{"formula": "AgCuIn2S4", "sg": "I-4", "xc": "DFT-r2SCAN", "remark": "doubtful", "phonon thermal conductivity perpendicular to the c-axis at 300 K [W m⁻¹ K⁻¹]": 2.732}
{"formula": "Cd3S2Se", "sg": "P63mc", "xc": "DFT-r2SCAN", "remark": "doubtful", "phonon thermal conductivity perpendicular to the c-axis at 300 K [W m⁻¹ K⁻¹]": 8.876}
{"formula": "ordered InP0.5As0.5", "sg": "R-3m", "xc": "DFT-PBEsol", "remark": "doubtful: two programs disagree under PBEsol", "phonon thermal conductivity perpendicular to the c-axis at 300 K [W m⁻¹ K⁻¹]": 14.30}
{"formula": "TiGeO4", "sg": "I-4m2", "case": "superlattice with 1/1 periodicity", "xc": "DFT-r2SCAN", "phonon thermal conductivity perpendicular to the c-axis at 300 K [W m⁻¹ K⁻¹]": 25.36}
{"formula": "Hf2N2O", "sg": "I4/mmm", "xc": "DFT-r2SCAN", "remark": "doubtful", "phonon thermal conductivity perpendicular to the c-axis at 300 K [W m⁻¹ K⁻¹]": 32.13}
{"formula": "trigonal Se", "sg": "P3121", "xc": "r²SCAN+D3(BJ)", "remark": "doubtful", "phonon thermal conductivity perpendicular to the c-axis at 300 K [W m⁻¹ K⁻¹]": 0.835, "expt.": "thermal conductivity = 1.31 W/(m K) (gray (trigonal), in the basal plane, 298 K)"}
{"formula": "rhombohedral LaAlO3", "sg": "R-3c", "case": "+0.8% biaxial strain in the (10-10) plane", "xc": "DFT-PBEsol", "remark": "doubtful: a label or description may not fit the structure that was computed", "phonon thermal conductivity perpendicular to the c-axis at 300 K [W m⁻¹ K⁻¹]": 8.329, "c-axis component of the lattice thermal conductivity tensor at 300 K [W m⁻¹ K⁻¹]": 7.925, "expt.": "unstrained LaAlO3 (R-3c): thermal conductivity = 32 W/(m K) (single crystal, substrate at superconducting YBCO bolometer operating temperature), thermal conductivity = 11.5 W/(m K) (295 K, dc heated bar)"}
{"formula": "Ruddlesden-Popper Ba2SnO4", "sg": "I4/mmm", "xc": "DFT-PBEsol", "remark": "doubtful", "phonon thermal conductivity perpendicular to the c-axis at 300 K [W m⁻¹ K⁻¹]": 4.870}